First-principles data

Q: What does HSE06@PBE give for InGaS₂ in No. 187?
A: The computed bandgap is 1.8 eV.

Task: estimate the r2SCAN meta-GGA result for Co2HfSi2 in I4/mmm.
Answer: electronic density of states near the Fermi level (within about 0.2 eV) 0.424 states/eV per atom

Q: What does DFT (PBEsol) give for Gd₂Au₂GaP in No. 187?
A: The ΔHf is -0.9 eV atom⁻¹.

Task: estimate the DFT-LDA result for CoNi3GeSi3 in Pm (+2.4% biaxial strain in the (001) plane, other dimensions held).
Answer: average distance from each atom to its closest neighbor 2.282 Å, shortest center-to-vertex distance in the Si coordination polyhedron 2.261 Å and longest Si bond length in the first coordination shell 2.798 Å

Q: What does HSE06@PBE give for TlAlH₄ in No. 119?
A: The computed direct gap Eg,dir is 4.443 eV.

Task: estimate the DFT-LDA result for PbSiN₂ in No. 156 (remark: doubtful).
Answer: electron band mass 0.59 m₀

Task: estimate the DFT (PBEsol) result for HfZrTi₂Si₄ in No. 47 (P = 6 GPa).
Answer: electronic density of states near the Fermi level (within about 0.2 eV) 0.496 states/eV per atom

Q: What does vdW-DF give for LiCaN in No. 62 (+2% equibiaxial strain in (001))?
A: The total energy per atom referenced to zero strain is 5.087 meV/atom and the mean in-plane stress σ∥ (positive = tensile) is 2.654 GPa.

Q: What does DFT (PBE) give for cubic RbPbI3 in Pm-3m (on the lattice of CsPbI3)?
A: The computed direct gap Eg,dir is 1.440 eV.

Task: estimate the r²SCAN+D3(BJ) result for TaMoC₂ in No. 123 (under uniaxial strain of -2% in the [110] direction).
Answer: electronic density of states near the Fermi level (within about 0.2 eV) 0.446 states/eV per atom, total energy per atom referenced to zero strain 9.710 meV/atom and uniaxial tensile stress (negative in compression) -15.18 GPa

Task: estimate the SevenNet-l3i5 (machine-learned potential) result for CuTe in No. 194 (P = 2.5 GPa).
Answer: cell volume per atom 25 A^3/atom
Experimentally, CuTe (Pmmn) at ambient pressure has a volume of 21.37 Å³/atom (diffraction).

Task: estimate the PET-OMAD-S (machine-learned potential) result for Pb₄SnSe₅ in No. 139.
Answer: ΔHf -0.5 eV atom⁻¹

Task: estimate the r2SCAN meta-GGA result for Ti₂W₃ in No. 69 (-0.75% equibiaxial strain in (010)).
Answer: cell volume per atom 16 A^3/atom

Q: What does MACE-MPA-0 (machine-learned potential) give for Pb₂ZrHfO₆ in No. 123?
A: The incompressibility is 166 GPa.

Q: What does rev-vdW-DF2 give for 2H-MoTe₂ (+1.5% equibiaxial strain in (0001))?
A: The cell volume per atom is 26 A^3/atom.
Experimentally, unstrained MoTe2 (P63/mmc) has a volume of 24.96 Å³/atom (diffraction).

Task: estimate the DFT (PBE) result for SnO₂ in No. 9.
Answer: computed direct gap Eg,dir 2.105 eV
In the lab, SnO2 (tetragonal, P42/mnm) shows a band gap of 3.6 eV.

Q: What does DFT (PBEsol) give for Bi3Sb in R3m (+1% biaxial strain in the (0001) plane)?
A: The unit-cell parameter a is 4.524 Å, the unit-cell parameter c is 22.77 Å, the crystallographic density Dx is 9.243 g/cc, the average distance from each atom to its closest neighbor is 3.053 Å, the shortest center-to-vertex distance in the Sb coordination polyhedron is 3.027 Å and the longest Sb bond length in the first coordination shell is 3.383 Å.

Task: estimate the PET-OMAD-S (machine-learned potential) result for Ga3Al3NSb5 in P3m1 (remark: without LO-TO splitting).
Answer: highest Γ-point phonon frequency 703 cm^-1

Task: estimate the DFT-LDA result for CrIr₃ in No. 221.
Answer: magnetic moment per atom 0.3 μB/atom

Task: estimate the DFT (PBEsol) result for CoZn₄O₅ in No. 156.
Answer: electronic density of states near the Fermi level (within about 0.4 eV) 0.430 states/eV per atom

Q: What does DFT (PBEsol) give for NiCu₂ in No. 225 (at the lattice parameters of NiPt₂)?
A: The magnetic moment per atom is 0.0 μB/atom.

Q: What does PET-OMat-S (machine-learned potential) give for Na2GeO3 in Cmc21 (+3% biaxial strain in the (001) plane)?
A: The total energy per atom referenced to zero strain is 8.357 meV/atom and the mean in-plane stress σ∥ (positive = tensile) is 2.917 GPa.

Q: What does DFT (PBEsol) give for Si5C4Ge in P3m1 (at 4 GPa)?
A: The cell volume per atom is 12 A^3/atom.

Task: estimate the PBE+D3(BJ) result for MgZn₃S₄ in No. 221 (P = 5 GPa) (remark: doubtful).
Answer: electronic density of states near the Fermi level (within about 0.2 eV) 0.073 states/eV per atom

Task: estimate the DFT-LDA result for HfWN₂ in No. 187 (strained +2.25% in shear between [0001] and [11-20]).
Answer: electronic density of states near the Fermi level (within about 0.2 eV) 0.197 states/eV per atom, mean carrier speed at the Fermi energy 2.876 10⁵ m/s, total energy per atom referenced to zero strain 3.719 meV/atom and σ_shear 4.918 GPa

Task: estimate the DFT (PBE) result for NaAgSe in No. 62 (P = 8 GPa) (remark: doubtful: the gap is so narrow that the bands may be crossed or inverted).
Answer: computed bandgap 0.1 eV

Q: What does DFT (PBEsol) give for Mg₃Se₂Te in No. 156?
A: The electron band mass is 0.19 m₀.

Q: What does PET-OMat-S (machine-learned potential) give for Ga₈P₇Sb in No. 8?
A: The cell volume per atom is 22 A^3/atom.

Q: What does PET-OMat-S (machine-learned potential) give for FeMn₃Zn₄ in No. 123?
A: The ΔHf is 0.0 eV atom⁻¹.

Q: What does HSEsol give for a sheet of GeS (-0.5% biaxial strain in its plane)?
A: The computed direct gap Eg,dir is 2.575 eV.

Q: What does DFT (PBE) give for TlPbI₂Br in No. 123 (P = 6 GPa)?
A: The cell volume per atom is 39 A^3/atom.

Task: estimate the DFT (PBE) result for a sheet of ZrPb₃S₈.
Answer: E_vac − E_CBM 6.5 eV